monoclinic zirconium(IV) oxide was studied in PET-OMat-S (machine-learned potential), where its atomic volume equals 12.0 Å³ per atom. As measured, ZrO2 (P21/c) has a volume of 11.72 Å³/atom (diffraction).
CoWP in #62 (+1.2% biaxial strain in the (001) plane) was studied in PET-OMat-S (machine-learned potential), where its atomic volume equals 12.4 Å³ per atom.
Within DFT (PBE), ordered Cd0.5Zn0.5S0.5Se0.5 in #25 (+1% biaxial strain in the (010) plane) is found to have a computed minimum direct energy gap of 0.882 eV. Measurements on Cd0.5Zn0.5S0.5Se0.5 (wurtzite, P63mc) find a band gap of 2.45 eV (film, 300 K, optical transmission).
tetragonal BaTiO3 in P4mm (-1.2% biaxial strain in the (110) plane) was studied in GW (G0W0@PBEsol), where its computed energy gap equals 3.44 eV. Experimentally, unstrained BaTiO3 (tetragonal, P4mm) has a band gap of 3.2 eV.
Within r2SCAN meta-GGA, LaTiAl2O6 in #121 (at 1.5 GPa) is found to have an atomic volume of 10.0 Å³ per atom.
anatase HfO2 in I41/amd was studied in DFT (PBEsol), where its effective mass of electrons equals 0.58 m0.
Within DFT (PBEsol), GaAlNP in #26 (-1.5% biaxial strain in the (001) plane) is found to have a lattice parameter along the a axis of 3.453 Å, a b-axis length of 5.947 Å, a unit cell dimension c of 5.729 Å, a crystal density of 3.999 g/cm3, a mean nearest-neighbour distance of 2.028 Å and a shortest Al–X distance (X in the first shell) of 1.894 Å.
magnesium ditantalate in #136 was studied in WC, where its orientationally averaged effective hole mass (harmonic average) equals 1.966 m0.